Computed values

compound, symmetry, case, method, remark, result, experimental value
Mg6S4SeTe, "P3m1, trigonal", -, GGA-PBEsol, doubtful, static dielectric constant 7.3, -
Ti3Zr2HfN6, "C2/m, monoclinic", -1% (001) biaxial strain, GGA-PBEsol, -, volume 10.5 Å³ per atom, -
Cd3SSeTe, "P3m1, trigonal", -1.5% (0001) biaxial strain, r²SCAN, -, volume 29.2 Å³ per atom, -
SnHfSr2O6, "I4/m, tetragonal", -3% (001) biaxial strain, GGA-PBEsol, -, strain normal to the (001) plane 2.007 %, -
TeO2 (tellurium(IV) oxide), "P42/mnm, tetragonal", -, SCAN, doubtful, density of states within about 0.2 eV of the Fermi level 0.043 states/eV per atom, -
Au3KS2, "C2/m, monoclinic", -, GGA-PBE, -, lattice constant a 19.24 Å; lattice constant b 4.474 Å; lattice constant c 8.711 Å; density 6.795 g/cm³; mean distance to the nearest neighbour 2.501 Å; β of the conventional cell 115.2 °, -
TiPO4 (titanium(III) orthophosphate), "Cmcm, orthorhombic", +1% (010) biaxial strain, r²SCAN, doubtful, density of states within about 0.4 eV of the Fermi level 0.213 states/eV per atom, -
CdCl2, R-3m, -, LDA, -, mean electronic relative permittivity 3.658; long-wavelength refractive index (mean over directions) 1.913; birefringence (extraordinary less ordinary index) -0.178, "refractive index = 1.85 (at 589 nm, middle principal value)"
SnSb (tin antimonide), "P6/mmm, hexagonal", at 1.5 GPa, LDA, -, volume 26.2 Å³ per atom, SnSb (Fm-3m) at ambient pressure: volume = 28.79 Å³/atom (diffraction)
Sc2GeSiO7, "Cm, monoclinic", -, HSE, -, calculated band gap 6.40 eV, -
NbTaAl2O8, "Cm, monoclinic", "+3.6% (001) biaxial strain, out-of-plane dimension fixed", PET-MAD-S 1.6 (machine-learned potential), -, "energy relative to the unstrained cell 38.80 meV/atom; mean in-plane stress, positive in tension 13.50 GPa", -
MoTeSe, "R3m, rhombohedral", +3% (0001) biaxial strain, PBE+D3(BJ), -, volume 22.5 Å³ per atom, -
Cd3Y, "Fm-3m, cubic", -, PET-OMat-S (machine-learned potential), -, volume 23.3 Å³ per atom, volume = 25.45 Å³/atom (diffraction)
GaInSe3, "C2/m, monoclinic", -, GGA-PBEsol, -, formation energy -0.41 eV per atom, -
AlB3N3As, "Pmm2, orthorhombic", -, PBE+D3(BJ), -, volume 11.7 Å³ per atom, -
CrNbHfN3, "P3m1, trigonal", "ε_[0001] = +1%, uniaxial", SevenNet-l3i5 (machine-learned potential), -, "energy relative to the unstrained cell 0.330 meV/atom; uniaxial stress, positive in tension 1.032 GPa", -